compound & symmetry & experiment & functional & volume [Å³ per atom] \\
\hline
AsBi2Sb & Pm & - & GGA-PBEsol & 30.1 \\
CdI2-type GeI2 & P-3m1 & GeI2 (P-6m2): volume 32.94 Å³/atom (diffraction) & rev-vdW-DF2 & 35.9 \\
rutile MoO2 & - & volume 11.02 Å³/atom (diffraction) & CHGNet 0.3.0 (machine-learned potential) & 12.2 \\
Al2InN4Y & Cmmm & - & GGA-PBE & 11.6 \\
Al6BGaN8 & Cm & - & GGA-PBE & 10.2 \\
Ge3Pd3TaTi2 & Amm2 & - & PET-OMat-S (machine-learned potential) & 15.9 \\
Cl4Hf & P2/c & volume 27.35 Å³/atom (diffraction) & PBE+D3(BJ) & 27.3 \\
AgO8W2Y & C2/m & - & SevenNet-0 (machine-learned potential) & 13.4 \\
SSe2TeTi2 & P3m1 & - & LDA & 21.3 \\
TiGaO3 & R3c & - & GGA-PBEsol & 10.2 \\
CNbTa & P3m1 & - & PET-OMAD-S (machine-learned potential) & 13.7 \\
CdGe2MgO8Zn2 & Imm2 & - & MACE-MPA-0 (machine-learned potential) & 11.6 \\